Computed values

Calculations on celestine (SrSO$_4$) with HSE06 yield a formation energy of -2.31 eV/atom. Measurements on it find a formation enthalpy of -1450 kJ/mol (at 298 K).
With r2SCAN0, we obtain for BaV2O6·H2O (P212121) a formation energy of -2.43 eV/atom.
With rVV10, we obtain for VOCl (Pmmn) a formation energy of -1.99 eV/atom. In the lab, it shows a formation enthalpy of -607 kJ/mol, or -2.097 eV/atom (298.15 K).
Calculations on beta-PbO2 (P42/mnm) with MS2 yield a formation energy of -0.85 eV/atom. Experiment gives PbO2 (P42/mnm) a formation enthalpy of -277 kJ/mol (rutile, 298 K).
With r²SCAN, we obtain for tetragonal BaC$_2$ (No. 139) a formation energy of -0.06 eV/atom. Experimentally, it has a formation enthalpy of -18 kcal/mol, or -0.26 eV/atom (298 K).
Calculations on Li2In2SiS6 (Cc) with LAK yield a formation energy of -1.09 eV/atom.
Calculations on omeiite (OsAs$_2$) (No. 58) with optB86b-vdW yield a formation energy of -0.20 eV/atom.
With MS2, we obtain for Zr$_5$Pb$_3$ (No. 193) a formation energy of -0.41 eV/atom. Experimentally, it has a formation enthalpy of -404 kJ/mol (give or take 0.032, by direct synthesis calorimetry).
With revPBE+D3, we obtain for Ce$_7$Ni$_3$ (No. 186) (remark: it relaxed far from the starting structure) a formation energy of -0.08 eV/atom.
Calculations on ThOSe (No. 129) with BLYP yield a formation energy of -2.98 eV/atom.
With PBE, we obtain for monoclinic NiP$_2$ a formation energy of -0.39 eV/atom. Experiment gives it a formation enthalpy of -129 kJ/mol (powder, thermochemical tables).
Calculations on Na3WO4Cl (P4/nmm) with revPBE yield a formation energy of -2.03 eV/atom.
Calculations on KClO4 (Pnma) with r²SCAN yield a formation energy of -0.74 eV/atom. In experiments on it, the formation enthalpy is -433.5 kJ/mol (orthorhombic, 298 K).
With BLYP, we obtain for Ba$_2$GdInTe$_5$ (No. 36) a formation energy of -1.40 eV/atom.
With vdW-DF3-opt2, we obtain for Fe2B2O5 (P-1) a formation energy of -1.84 eV/atom.
With PBE0, we obtain for As2O5 (P212121) a formation energy of -1.13 eV/atom. Experimentally, it has a formation enthalpy of -221.1 kcal/mol (298 K).
With revPBE, we obtain for Re4Si7 (Cm) a formation energy of -0.39 eV/atom.
Calculations on NaMnF$_3$ (No. 62) with optB86b-vdW yield a formation energy of -2.63 eV/atom.
With PBEsol, we obtain for ZnS$_2$ (No. 205) a formation energy of -0.44 eV/atom.
With optB88-vdW, we obtain for orthorhombic PdGe a formation energy of -0.42 eV/atom.
Calculations on LiCrGe2O6 (P21/c) with revPBE yield a formation energy of -1.66 eV/atom.
With PET-MAD (a learned potential that was trained on r2SCAN), at its own relaxed structure and not DFT's, we obtain for TaCl$_3$ (No. 12) a formation energy of -1.42 eV/atom. When TaCl3 (phase not stated) is measured, the formation enthalpy is -581.6 kJ/mol, or -1.507 eV/atom (298 K).
Calculations on cubic perovskite CsPbCl$_3$ with PBE yield a formation energy of -1.56 eV/atom.
With MS2, we obtain for perovskite KMgF$_3$ (No. 221) a formation energy of -3.29 eV/atom.
Calculations on rhombohedral Sb2Te3 (R-3m) with r2SCAN+D4 yield a formation energy of -0.13 eV/atom. As measured, it has a formation enthalpy of -56.49 kJ/mol (273 K, metal solution calorimetry).
Calculations on AlOCl (No. 59) with B3LYP (remark: it relaxed far from the starting structure) yield a formation energy of -2.64 eV/atom. In the lab, it shows a formation enthalpy of -794.8 kJ/mol (powder, 298 K, solution calorimetry).
With PBE+D3, we obtain for AgTaO$_3$ (No. 161) a formation energy of -1.99 eV/atom.
With r2SCAN+D3, we obtain for orthorhombic PdS2 (Pbca) a formation energy of -0.34 eV/atom. In experiments on it, the formation enthalpy is -78.211 kJ/mol (298 K).
With BEEF-vdW, with its ensemble's spread, we obtain for Sm$_2$O$_3$ (No. 12) a formation energy of -3.44 eV/atom. When Sm2O3 (C2/m) is measured, the formation enthalpy is -1815 kJ/mol (B-type).
Calculations on CaBi$_2$ (No. 63) with rVV10 yield a formation energy of -0.53 eV/atom.
With r2SCAN+rVV10, corrected for spin-orbit coupling, we obtain for Y$_5$Pb$_3$ (No. 193) a formation energy of -0.78 eV/atom. In the lab, it shows a formation enthalpy of -535.2 kJ/mol (direct isoperibol calorimetry).
With PBE0, we obtain for NiAs-type AuSn a formation energy of -0.11 eV/atom. Experiment gives AuSn (P63/mmc) a formation enthalpy of -30.5 kJ/mol (hexagonal, 298 K).